Simulation summary

According to r²SCAN, Ag2SnSb2 (R-3m, #166) (using the Au2SnSb2 cell parameters) has a D(E) averaged from about 0.2 eV below to about 0.2 eV above E_F of 0.459 states/eV per atom. According to DFT-LDA, beta-Ga2O3 has a computed min. direct gap of 2.304 eV. In experiments on Ga2O3 (C2/m), the smallest direct gap is 4.9 eV (β, ARPES). According to HSE, fluorite-type PtAl2 (+2.25% shear deformation between [001] and [110]) (remark: without LO-TO splitting) has a top zone-centre optical mode of 297 1/cm. According to PET-MAD-S 1.6 (machine-learned potential), Al2Ga2AsSb3 (Pmm2, #25) has a longitudinal sound velocity v_l (polycrystalline) of 4.456 km/s, a polycrystalline shear wave velocity of 2.542 km/s and a Debye temperature derived from elastic moduli of 278.6 K. At the GGA-PBEsol level, CrSn2 (P6222) (remark: not the ground state) shows a magnetic moment of 0.82 μ_B/atom. At the PBEsol+D3 level, RbMgCl3 (Pm-3m) (+1% biaxial strain in the (110) plane, other dimensions held) shows a computed VBM–CBM gap of 4.23 eV. At the DFT-LDA level, In2TlAl2Sb5 (Imm2, #44) (external pressure of 6 GPa) (remark: without LO-TO splitting) shows a top zone-centre optical mode of 353 1/cm. According to rMS-RPBEl, KTaO3 (Pm-3m) has a volume of 13.1 Å³/atom. Experiment gives it a volume of 12.69 Å³/atom (298 K, diffraction). At the HSE level, Mg2CdHgZn2Te6 (P2) shows a computed VBM–CBM gap of 1.11 eV. At the DFT-LDA level, NaTlI2 (R3m, #160) shows a volume of 35.1 Å³/atom. According to r²SCAN, Sn3Ge5 (P-4m2, #115) (+0.75% biaxial strain parallel to (110)) has a softest optical mode frequency at q = 0 (negative if unstable) of 52.80 1/cm. According to r²SCAN, GeSn3O8 (C2/m) (remark: without LO-TO splitting) has a top zone-centre optical mode of 784 1/cm. According to r²SCAN, Sr2AgAs (R-3m, #166) has an electron effective mass of 0.27 m₀. At the r²SCAN level, Hf3Sb (Pm-3n, #223) shows an E_f of -0.29 eV per atom. At the GGA-PBEsol level, YScC (P2/m, #10) shows a D(E) averaged from about 0.4 eV below to about 0.4 eV above E_F of 0.811 states/eV per atom, a highest phonon frequency at q = 0 for the cell used in the calculation of 542.1 1/cm and an E_mix (ref. Y2C and Sc2C, both R-3m) of 18.39 meV per atom. According to RPA@r2SCAN, Na3ClF2 (P-3m1) has an E_f of -2.63 eV per atom. At the r²SCAN level, CdY2Ag (P4/mmm, #123) (+1.2% biaxial strain parallel to (001)) shows a relative change in the (001) interplanar spacing of -1.294 %. According to r²SCAN, CdHfN2 (I41/amd, #141) (remark: without LO-TO splitting) has a top zone-centre optical mode of 529 1/cm. At the r2SCAN+SOC level, Cs3RbCa4As2Sb2 (I4mm, #107) shows an E_f of -1.03 eV per atom. According to PBEsol0, K6O2S (P-31m, #162) (external pressure of 1.5 GPa) (remark: without LO-TO splitting) has a top zone-centre optical mode of 332 1/cm. According to MACE-MPA-0 (machine-learned potential), Li2CdSnTe3Se (Cm, #8) has a volume of 31.9 Å³/atom. According to rMS-RPBEl, TaNbMo2 (Fm-3m, #225) has an E_f of -0.16 eV per atom. According to DFT-LDA, Ge3Si11 (R3m, #160) (+1.6% strain applied along the [1-100] axis) has a computed min. direct gap of 0.936 eV. According to DFT-LDA, Cd4S2SeTe (I-4, #82) has a bulk modulus B_0 of 57 GPa.